DFT results

Tl2CdZnF6 (P4/mmm) (ε_biax = +2.4% in the (001) plane) was studied in optB88-vdW, where its energy difference ΔE with respect to the unstrained lattice equals 8.057 meV per atom and its mean in-plane normal stress in the tension-positive convention equals 3.113 GPa.

Ta3V3CN2 (P3m1) was studied in DFT-PBEsol, where its resistivity ρ at 300 K equals 22.6 uOhm cm.

Within DFT-PBEsol, Heusler MnCo2Si (Fm-3m) is found to have a lowest Γ-point phonon frequency excluding acoustic modes (imaginary reported as negative) of 264.7 cm^-1.

Within DFT-PBEsol, InGaAl4P6 (P3m1) (ε_biax = -2% in the (0001) plane) is found to have an energy difference ΔE with respect to the unstrained lattice of 9.703 meV per atom and a mean in-plane normal stress in the tension-positive convention of -3.761 GPa.

Within HSE06+D3(BJ), HfZrSnSe6 (P312) (ε_biax = -0.5% in the (0001) plane) is found to have a cell volume per atom of 24.2 Å^3/atom.

Within GW (G0W0@PBE), GeO2 (P2_1/c) (using the TiO2 cell parameters) is found to have a calculated E_g (direct) of 2.338 eV. As measured, unstrained GeO2 (rutile, P42/mnm) has a band gap of 4.68 eV (10 K, optical absorption).

Within optB88-vdW, MnIr3 (P2/m) is found to have a density of states within about 0.4 eV of the Fermi energy of 1.081 states/eV per atom and a largest local magnetic moment (spin contribution) of 2.819 μ_B.

Within HISS+SOC, Nb4AlSiC2 (P-6m2) is found to have a density of states within about 0.2 eV of the Fermi energy of 0.255 states/eV per atom.

Within DFT-r2SCAN, LiCdSb (P63mc) is found to have an isotropic average of the lattice thermal conductivity tensor at 300 K of 1.973 W m⁻¹ K⁻¹, a κ_L perpendicular to c at 300 K of 1.829 W m⁻¹ K⁻¹, a c-axis component of the lattice thermal conductivity tensor at 300 K of 2.259 W m⁻¹ K⁻¹ and an average lattice thermal conductivity of the isotopically pure crystal at 300 K of 1.984 W m⁻¹ K⁻¹. Measurements on LiCdSb (F-43m) find a thermal conductivity of 3.2 W/(m K) (polycrystal, 303 K, less the electrons' part, laser flash).

SiSSe (Ima2) was studied in optB86b-vdW (remark: doubtful: it relaxed to a cell whose proportions differ from the given one's by over 8%), where its cell volume per atom equals 26.1 Å^3/atom.

Within DFT-HSE06, Ba4SeS2Te (Pmmm) is found to have a mean separation ⟨d⟩ between sulfur and its 6 closest neighbors of 3.322 Å.

Within r2SCAN-L, CuAu2InSb2 (P-4m2) (on the lattice of AgAu2InSb2) is found to have a calculated energy gap of 0.00 eV.

Within HSE06+D3(BJ), SiGe3S8 (P1) is found to have a m_e* of 0.73 m₀.

Within DFT-r2SCAN, Hg4CdS5 (I-4m2) (remark: doubtful: the gap is so narrow that the bands may be crossed or inverted) is found to have a calculated energy gap of 0.11 eV.

Within DFT-HSE06, ZnV2O6 (Amm2) ((001) biaxial strain, ε_∥ = +2%, ε_⊥ = 0) is found to have a calculated E_g (direct) of 3.406 eV. In experiments on unstrained ZnV2O6 (C2/m), the smallest direct gap is 2.6 eV (powder, diffuse reflectance).

Zr4C3O (Cmmm) was studied in DFT-r2SCAN, where its ΔE_f equals -1.58 eV/atom.